Calculations on Ba5Ga6O14 in Cmc21 with r2SCAN+rVV10 yield a formation energy from the elements of -2.55 eV per atom. With r2SCAN+rVV10, we obtain for CdAl₄Sb₄S in R3m a total magnetic moment per atom of 0.00 μB/atom. With DD-r2SCANH with spin-orbit coupling, we obtain for ilmenite-type MgGeO₃ in R3̄ a computed band-gap energy of 7.60 eV. In experiments on MgGeO3 (Pbca), the optical gap is 5.68 eV (polycrystal, 295 K, diffuse reflectance). With r2SCAN+U, we obtain for Cu₂Cd₃(PO₄)₄ in P1 a cell volume per atom of 13.0 Å³/atom.